Simulation summary

[PBE+D3(BJ)] laitakarite (Bi4Se3) in R-3m, +3% biaxial strain in the (11-20) plane: strain energy per atom = 10.55 meV per atom, mean in-plane normal stress in the tension-positive convention = 1.857 GPa
[DFT-PBEsol] Ni3Al4 in C2/m, -0.5% uniaxial strain along [010]: mean density of states in a window of roughly ±0.2 eV centred on E_F = 0.492 states/eV per atom
[PBE+D3(BJ)] Ti2CS2 in I4/mmm, +0.5% biaxial strain in the (001) plane (remark: doubtful): lattice parameter c = 10.06 Å
[DFT-PBEsol] Sc4YN5 in R-3m, rhombohedral, uniaxial strain ∥ [0001]: -1%: unit-cell parameter a = 3.225 Å, lattice parameter c = 39.02 Å, ρ = 4.800 g cm⁻³, mean distance to the closest neighbouring atom = 2.262 Å, distance from yttrium to the closest atom in its first coordination shell = 2.350 Å, largest Y–ligand distance in the first coordination shell = 2.350 Å
[DFT-PBEsol] Ga5P2As2Sb in I-4m2, tetragonal: E_f = -0.3 eV/atom
[DFT-PBE] Au10LaBa in Pmmm, orthorhombic: mean atomic volume = 22 Å^3/atom
[revPBE] AlGa5P6 in P3m1, trigonal, +6.75% [0001]/[1-100] shear strain: hole effective mass (harmonic mean over directions) = 0.245 m_0
[WC] ZrS2, 2D slab, uniaxial ε = +1.5% along the shortest lattice translation: strain energy per atom = 2.070 meV per atom, 2D uniaxial stress σ (positive in tension) = 1.131 N/m
[DFT-PBE] Fe3Co in C2/m, monoclinic: total magnetic moment per atom = 0.0 μB per atom [measured: Fe0.75Co0.25 (alloy, Im-3m): saturation moment per atom 2.45 μB (magnetization)]
[revTPSS] AlNi4Si in P-6m2, hexagonal: mean density of states in a window of roughly ±0.2 eV centred on E_F = 0.542 states/eV per atom
[DFT-PBEsol] Sn3Cu in C2/m, monoclinic, P = 4 GPa: mean atomic volume = 21 Å^3/atom
[DFT-PBEsol] Al3ScO6 in R-3, rhombohedral (remark: doubtful): hole effective mass (harmonic mean over directions) = 1.352 m_0
[DFT-PBE] Ge3Si5C4 in Pm, monoclinic: E_f = 0.5 eV/atom
[GW (G0W0@PBE)] BaCl2 in P-3m1, trigonal: calculated direct gap E_g,dir = 7.306 eV
[DFT-PBE] In4Ga4P5As3 in Cm, -0.8% uniaxial strain along [010] (remark: doubtful: the gap is so narrow that the bands may be inverted): hole effective mass (harmonic mean over directions) = 0.065 m_0
[DFT (LDA)] InSbSe2Te in R3m, rhombohedral, lattice fixed to that of BiSbSe2Te: C33 = 16.61 GPa, C44 = 4.16 GPa, Poisson's ratio from the Hill-averaged bulk and shear moduli = 0.338
[MACE-MPA-0 (machine-learned potential)] Ni4SiGe3 in Pm, monoclinic, biaxial ε_∥ = +2%, (010) plane: strain energy per atom = 3.660 meV per atom, mean in-plane normal stress in the tension-positive convention = 2.208 GPa
[DFT (LDA)] MoW in Cmmm, orthorhombic, biaxial ε_∥ = +1.6%, (100) plane: frequency of the lowest Γ-point optical mode (negative values denote imaginary frequencies) = 141.0 cm^-1
[DFT-PBEsol] HgZnTl2Br6 in P4/mmm, tetragonal, P = 4.5 GPa: unit-cell parameter a = 5.141 Å, lattice parameter c = 10.26 Å, ρ = 7.069 g cm⁻³, mean distance to the closest neighbouring atom = 2.704 Å, avg. NN distance at the Tl site (12 neighbors) = 3.635 Å
[DFT-PBEsol] SnSr2S4 in Ama2, orthorhombic, uniaxial strain ∥ [100]: +2%: electron band mass = 0.40 m_0
[HSEsol] Ti2HfSe6, 2D slab, uniaxially strained in-plane by +2.4%, normal to a shortest lattice vector (remark: doubtful: the step to a band edge, which was taken from another method's bands, may not hold here): E_vac − E_CBM = 5.2 eV
[DFT-PBE] AgAuCu3Al5 in Cm, -3% biaxial strain in the (100) plane, other dimensions held: mean density of states in a window of roughly ±0.2 eV centred on E_F = 0.215 states/eV per atom, mean in-plane normal stress in the tension-positive convention = -8.775 GPa
[DFT-PBE] MoSnNa2O6 in R-3, rhombohedral: calculated direct gap E_g,dir = 2.390 eV
[LDA (VWN)] GeScSbSe4, 2D slab: calculated direct gap E_g,dir = 0.879 eV
[DFT-PBE] TiCdCu2Te4 in I-42m, tetragonal, uniaxial strain ∥ [110]: +1% (remark: doubtful: the gap is so narrow that the bands may be inverted): electron band mass = 0.76 m_0
[DFT-PBEsol] sinoite (Si2N2O), P = 20 GPa: hole effective mass (harmonic mean over directions) = 1.264 m_0
[DFT-PBEsol] SnO2 in P6_222, hexagonal (remark: doubtful): hole effective mass (harmonic mean over directions) = 5.470 m_0
[DFT-PBEsol] NbTiC2 in P4/mmm, tetragonal, biaxial ε_∥ = +4.5%, (001) plane: mean atomic volume = 11 Å^3/atom
[DFT-PBEsol] Ti2AlN3 in P63mc: E_f = -1.6 eV/atom
[DFT-r2SCAN] Al2GaSb3 in P3m1, trigonal: mean atomic volume = 29 Å^3/atom
[DFT-PBE] HfMgSi in P6_3/mmc, hexagonal (remark: without LO-TO splitting): maximum zone-center phonon frequency (no LO-TO splitting) = 388 cm^-1
[DFT (LDA)] SnPb2S2Se in Imm2, orthorhombic, biaxial ε_∥ = +3%, (001) plane: mean atomic volume = 26 Å^3/atom